Calculated properties

DD-r2SCANH with spin-orbit coupling predicts that SnRbF₃ [Pnma, No. 62] has a theoretical band gap of 6.35 eV.
evGW0 predicts that Nb₄MgLi₂O₈ [R3̄m, No. 166] has a theoretical band gap of 2.41 eV.
HSE06 predicts that BiTe2 [C2/m] has a theoretical band gap of 0.70 eV.
HSEsol gives Sn₂CuKTe₃ [P6₃mc, No. 186] a theoretical band gap of 0.98 eV.
HSE06 predicts that WCu₂O₄ [P1̄, No. 2] has a theoretical band gap of 2.35 eV. When WCu2O4 (P1) is measured, the band gap is 1.97 eV (powder, diffuse reflectance).
DD-r2SCANH gives aragonite calcium carbonate a theoretical band gap of 8.56 eV.
r2SCAN predicts that Sn₃Li₈Na₄P [Pm3̄m, No. 221] has a theoretical band gap of 0.00 eV.
r2SCAN predicts that GaGe₈As [R3m, No. 160] has a theoretical band gap of 0.41 eV.
HSE06 gives Sn₂Cd₂AsP₃ [C2, No. 5] a theoretical band gap of 0.97 eV.
r2SCAN gives V₄Ca₄Na₄KO₁₆F [I4̄, No. 82] a theoretical band gap of 4.20 eV.
an optimally tuned hybrid with spin-orbit coupling predicts that AgGaSi2P4 [I-4] has a theoretical band gap of 1.77 eV.
HSE06 gives Cs2PdC2 [P-3m1] a theoretical band gap of 2.58 eV.